DFT results

Crystal & Symmetry & experiment & Functional & Remark & Result \\
\hline
tetragonal Y2VO4(AsO4) & I-4m2, tetragonal & - & DFT-r2SCAN & - & net magnetization 0.00 Bohr magnetons per atom \\
monoclinic Mg2FeO3 & C2/m, monoclinic & - & r²SCAN+U & the magnetic order is undecided & max. atomic moment 3.49 μB; saturation magnetization 0.81 T; energy gain of the FM state over the most stable alternative spin configuration 0.0 meV per magnetic atom \\
tetragonal copper(II) oxide & P42/m, tetragonal & - & DFT-r2SCAN & - & net magnetization 0.25 Bohr magnetons per atom \\
monoclinic La2CuTiO6 & P21/c, monoclinic & - & DFT-r2SCAN & - & formation energy -3.07 eV atom⁻¹ \\
monoclinic lithium nickelate & P2/c, monoclinic & LiNiO2 (R-3m): band gap = 0.4 eV (powder) & r²SCAN+U & - & calculated Eg 1.13 eV \\
monoclinic CaFe2Cl6 & C2/m, monoclinic & - & r²SCAN+U+rVV10 & - & formation energy -1.69 eV atom⁻¹ \\
hexagonal YAl3C3 & P63/mmc, hexagonal & - & DFT-r2SCAN & - & D_calc 3.91 g/cc; energy above the convex hull of competing phases -80 meV/atom; E_coh per atom 5.82 eV atom⁻¹ \\
orthorhombic LaRh5As3 & Cmcm, orthorhombic & - & DFT-r2SCAN & - & average volume per atom 17.2 Å3/atom \\
cubic CsRhCl3 & Pm-3m, cubic & - & r²SCAN+rVV10 & - & max. atomic moment 0.57 μB; saturation magnetization 0.00 T; absolute value of the spin polarization at EF 0.0 %; energy gain of the FM state over the most stable alternative spin configuration -15 meV per magnetic atom \\
hexagonal calcium hydroxybromide & P63mc, hexagonal & - & r²SCAN+D3 & - & formation energy -2.22 eV atom⁻¹ \\
orthorhombic TiTaO4 & Cmmm, orthorhombic & - & r²SCAN+U & - & average volume per atom 11.5 Å3/atom \\
perovskite ferrous titanate & - & FeTiO3 (ilmenite, R-3): density = 4.79 g/cm³ & r²SCAN+U & - & D_calc 4.97 g/cc; energy above the convex hull of competing phases 63 meV/atom \\
monoclinic Cu3O4 & P21/c, monoclinic & - & DFT-r2SCAN & - & max. atomic moment 0.21 μB; saturation magnetization 0.12 T; absolute value of the spin polarization at EF 51 % \\
BaFeF4 & I4/mcm & BaFeF4 (Cmc21): ordered moment = 4.1 μB (for Fe, 4.2 K) & r²SCAN+U & - & max. atomic moment 3.44 μB; saturation magnetization 0.46 T; energy gain of the FM state over the most stable alternative spin configuration -0.2 meV per magnetic atom \\
K2CoCl6 & Fm-3m & - & DFT-PBE & - & D_calc 2.46 g/cc; energy above the convex hull of competing phases -12 meV/atom; E_coh per atom 2.90 eV atom⁻¹; density of states at the Fermi energy 0.64 per eV per atom \\
monoclinic zirconium(IV) iodide & P2/m, monoclinic & - & DFT-PBE & - & average volume per atom 47.3 Å3/atom \\